DFT results

crystal	space group	system	functional	remark	result	observed
TiNi2	Fd-3m	-	HSE06	-	lowest zone-center optical phonon frequency (negative if imaginary) -78.22 1/cm	-
chalcopyrite AgAlTe2	-	-	RS-DDH	-	calculated band gap 1.91 eV	band gap = 2.27 eV (300 K, room-temperature measurement quoted from Tell et al.)
LiAgGa2Te4	No. 82	-	PBEsol	-	electron effective mass m* 0.12 m₀	-
BAl3AsSb3	No. 160	-	r²SCAN	without LO-TO splitting	maximum zone-center phonon frequency (no LO-TO splitting) 549 1/cm	-
CdZn2Se2Te	No. 156	-	PET-OMat-S (machine-learned potential)	-	polycrystalline shear modulus in the Voigt-Reuss-Hill approximation 20.04 GPa; E_Hill 52.33 GPa; C11 71.23 GPa; C12 28.49 GPa; C13 28.96 GPa; C33 90.60 GPa	-
AlTe	No. 225	+0.75% uniaxial strain along [001]	HSE06	without LO-TO splitting	maximum zone-center phonon frequency (no LO-TO splitting) 140 1/cm	-
Ti5Sn	No. 65	-	HISS	-	calculated band gap 0.00 eV	-
Mg2Sc2Ag3	R-3m	on the lattice of Mg2Sc2Pt3	PBEsol	-	calculated band gap 0.00 eV	-
CuAl2-type In2Cu	-	-	AM05	-	V/N 19.2 A^3/atom	-
ordered Sr0.5Ca0.5Br	No. 166	-	RPA@r²SCAN	-	formation energy from the elements -1.64 eV atom⁻¹	-
ε-Fe3N	-	-	MACE-MPA-0 (machine-learned potential)	-	lowest zone-center optical phonon frequency (negative if imaginary) 112.2 1/cm	-
Li2SrSiS4	No. 121	-	PET-MAD-S 1.6 (machine-learned potential)	-	lowest zone-center optical phonon frequency (negative if imaginary) 111.7 1/cm	-
HgSe	No. 160	on the lattice of CdSe	r²SCAN	without LO-TO splitting	maximum zone-center phonon frequency (no LO-TO splitting) 182 1/cm	unstrained HgSe (F-43m): highest zone-centre phonon = 133 cm⁻¹ (90 K, Raman scattering)
ordered GeAs0.25P0.75	No. 107	at 9 GPa	LDA	-	average DOS within approximately ±0.2 eV of the Fermi level 0.201 states/eV per atom	-
Mg3CdSSeTe2	No. 8	at 3 GPa	HSEsol	-	calculated direct gap Eg,dir 2.395 eV	-
SrCaAu2Sn2	P-3m1	-	HSE06	-	lowest zone-center optical phonon frequency (negative if imaginary) 33.98 1/cm	-
B3 CaTe	-	-	HSE06	-	calculated band gap 3.85 eV	CaTe (Fm-3m): optical gap = 4.1 eV
SC16 GaAs	No. 205	+3% uniaxial strain along [001], other dimensions held	r²SCAN	without LO-TO splitting	maximum zone-center phonon frequency (no LO-TO splitting) 249 1/cm	unstrained GaAs (F-43m): highest zone-centre phonon = 269.1 cm⁻¹ (polycrystal, 295 K, micro-Raman)
Y2ScInN4	No. 123	-1% biaxial strain in the (001) plane	r²SCAN	-	calculated direct gap Eg,dir 0.339 eV	-
NbAg2Cu	No. 123	-	PBEsol	-	V/N 16.0 A^3/atom	-
K2AsOF5	No. 107	-	r²SCAN+D4	-	electron effective mass m* 0.80 m₀	-
BaLiBSe3	No. 12	at 6 GPa	MACE-MPA-0 (machine-learned potential)	-	lowest zone-center optical phonon frequency (negative if imaginary) 27.84 1/cm	-
DyMn2Si2	No. 139	-	PBEsol+SOC	-	calculated band gap 0.00 eV	-
Mg2In3GaO8	No. 166	-	MACE-MPA-0 (machine-learned potential)	-	C44 53.11 GPa; polycrystalline Poisson's ratio ν (Hill average) 0.307; vL (polycrystal) 6.122 km/s; polycrystalline transverse sound velocity 3.231 km/s; Debye characteristic temperature from elastic data 462.5 K	-